{"compound": "Ti2NbC", "space_group": "C2/m", "method": "DFT (r2SCAN)", "volume [Å³ per atom]": 14}
{"compound": "Ni4Ga3Ge", "space_group": "#146", "method": "DFT (PBEsol)", "volume [Å³ per atom]": 12}
{"compound": "Ca3Fe3SbSi2O14", "space_group": "#150", "method": "hybrid DFT (HSE06)", "volume [Å³ per atom]": 13}
{"compound": "KInMo6S6", "space_group": "#174", "method": "DFT (r2SCAN)", "volume [Å³ per atom]": 21}
{"compound": "Sm8RhPd7Sb16", "space_group": "#119", "method": "DFT (r2SCAN)", "volume [Å³ per atom]": 24}
{"compound": "Au8Sc7CrS16", "space_group": "#166", "method": "r²SCANh", "volume [Å³ per atom]": 22}
{"compound": "La2Ru2Sn", "space_group": "#127", "method": "DFT (r2SCAN)", "volume [Å³ per atom]": 23}
{"compound": "C4O2N10", "space_group": "P21/c", "method": "r²SCAN+rVV10", "volume [Å³ per atom]": 13}
{"compound": "Mn2Pd3", "space_group": "#12", "method": "DFT (r2SCAN)", "volume [Å³ per atom]": 15}
{"compound": "SrNi2Ir3", "space_group": "#191", "method": "DFT (r2SCAN)", "volume [Å³ per atom]": 16}
{"compound": "Bi2OSe2", "space_group": "#129", "method": "vdW-DF3-opt2", "volume [Å³ per atom]": 24}
{"compound": "NaBa3O", "space_group": "#194", "method": "DFT (r2SCAN)", "volume [Å³ per atom]": 42}
{"compound": "CaLa8Sc7O24", "space_group": "#2", "method": "DFT (PBEsol)", "volume [Å³ per atom]": 13}
{"compound": "BaPdGe3", "space_group": "#107", "method": "r²SCAN+rVV10", "volume [Å³ per atom]": 21}
{"compound": "K2PdTe2", "space_group": "#71", "method": "r²SCAN+rVV10", "volume [Å³ per atom]": 32}
{"compound": "Zr4Rh2O", "space_group": "Fd-3m", "method": "DFT (r2SCAN)", "volume [Å³ per atom]": 17}
{"compound": "TaAlGe", "space_group": "#153", "method": "DFT (r2SCAN)", "volume [Å³ per atom]": 16}
{"compound": "ZnHfF6", "space_group": "#148", "method": "r²SCAN+rVV10", "volume [Å³ per atom]": 13}
{"compound": "MAX-phase Zr2GaC", "method": "DFT-LDA", "volume [Å³ per atom]": 16}
{"compound": "PbZrO4", "space_group": "#88", "method": "r²SCAN+rVV10", "volume [Å³ per atom]": 12}
{"compound": "Mn2Al2B", "space_group": "#63", "method": "DFT (r2SCAN)", "volume [Å³ per atom]": 12}
{"compound": "Ca3GeN", "space_group": "#221", "method": "DFT (r2SCAN)", "volume [Å³ per atom]": 22, "experiment": "volume = 21.53 Å³/atom (diffraction)"}
{"compound": "TlIn2I3", "space_group": "#11", "method": "r²SCAN+rVV10", "volume [Å³ per atom]": 37}
{"compound": "Tm2Hg", "space_group": "#62", "method": "DFT (r2SCAN)", "volume [Å³ per atom]": 26}
{"compound": "BaIn", "space_group": "#221", "system": "no spin", "method": "DFT (r2SCAN)", "volume [Å³ per atom]": 39}
{"compound": "TiP", "space_group": "P63/mmc", "method": "DFT (r2SCAN)", "volume [Å³ per atom]": 15}
{"compound": "monoclinic rubidium tantalate", "space_group": "#12", "method": "DFT (r2SCAN)", "volume [Å³ per atom]": 17, "experiment": "volume = 16.53 Å³/atom (diffraction)"}
{"compound": "Zn4Se3S", "space_group": "#160", "method": "r²SCAN+rVV10", "volume [Å³ per atom]": 22}
{"compound": "rock-salt lanthanum monoarsenide", "method": "DFT (r2SCAN)", "volume [Å³ per atom]": 30, "experiment": "volume = 29.09 Å³/atom (diffraction)"}
{"compound": "Sc10C3Bi4", "space_group": "I4/mmm", "method": "DFT (r2SCAN)", "volume [Å³ per atom]": 20}
{"compound": "Ti2NbPd", "space_group": "#225", "method": "DFT (r2SCAN)", "volume [Å³ per atom]": 16}
{"compound": "Rb3YO3", "space_group": "C2/m", "method": "DFT (r2SCAN)", "volume [Å³ per atom]": 24}